First-principles data

1. CsSc(SeO3)2 (#62): r2SCAN+rVV10 V/N 17 Å³ per atom [experiment: volume = 17.12 Å³/atom (298 K, diffraction)]
2. SrAl2C2 (P-3m1): r²SCAN V/N 14 Å³ per atom